Computed values

r²SCAN run on P-AlTi3C, under biaxial strain of -2.25% in the (001) plane finished: average volume per atom = 14.0 A^3/atom
SCAN run on GaBAs2 (P-4m2), under uniaxial strain of -2.4% in the [110] direction finished: average volume per atom = 17.6 A^3/atom
PBEsol run on ZrHfCN (P4/mmm) finished: average volume per atom = 12.0 A^3/atom
LDA run on Pt2Si (I4/mmm) finished: average volume per atom = 15.1 A^3/atom; vs observed: volume = 15.49 Å³/atom (diffraction)
PBEsol run on InScN2 (R3m), under uniaxial strain of +1.5% in the [11-20] direction finished: average volume per atom = 14.8 A^3/atom
PBE run on LiK3Br4 (Pm-3m) finished: average volume per atom = 34.6 A^3/atom
PET-OMAD-S (machine-learned potential) run on ScYP2O8 (I-4m2) finished: average volume per atom = 11.2 A^3/atom
PBEsol run on GaAlPSb (Pmm2), -2.4% uniaxial strain along [010] finished: average volume per atom = 24.0 A^3/atom